Computed values

With DFT-r2SCAN, we obtain for Ag$_{3}$PO$_{4}$ (silver(I) phosphate) (R3c) a cell volume per atom of 13.7 A^3/atom. Experimentally, Ag3PO4 (P-43n) has a volume of 13.68 Å³/atom (diffraction).
Calculations on BiMgO$_{2}$Cl (P4mm) with r²SCAN+rVV10 yield a crystal density of 5.63 g/cm³, an E$_{hull}$ (compound itself excluded from the hull) of 61 meV atom⁻¹ and a cohesive energy (E$_{coh}$) of 4.31 eV atom⁻¹.
Calculations on K2Mn2FeS4 (Ibam) with r²SCAN+rVV10 yield a cell volume per atom of 22.0 A^3/atom.
With DFT-r2SCAN, we obtain for Co3Al2Si (P-3m1) a heat of formation of -0.53 eV atom⁻¹.